Simulation summary

Calculations on K3Ta3O6(BO3)2 (P-62m) with DFT-r2SCAN yield a magnetic moment of 0.0 μB/atom.

Calculations on cubic perovskite CoO3Sr with DFT-r2SCAN yield a magnetic moment of 0.6 μB/atom. Measurements on it find a net moment of 0.5 μB/atom (on a bulk sample).

Calculations on tetragonal MnGa2 intermetallic (P4/mmm, no. 123) with DFT-r2SCAN yield a mean ε2 of the transitions between bands from 800 to 2500 nm of 12.8, a mean absorption of a small sphere in water from 700 to 1350 nm of 8.93 μm² per μm³ and a mean absorption of a small sphere in water from 400 to 700 nm of 9.8 μm² per μm³.

With Boltzmann equation in r2SCAN, we obtain for Cu2FeGeS4 (I-42m) (remark: without scattering by spins) a ratio of the best direction's lattice thermal conductivity to the worst's at 300 K by the Boltzmann equation in r2SCAN of 1.04, a lattice thermal conductivity in its worst direction at 300 K by the Boltzmann equation in r2SCAN of 9.06 W/(m K) and a mean lattice thermal conductivity in r2SCAN at 300 K of 9.29 W/(m K).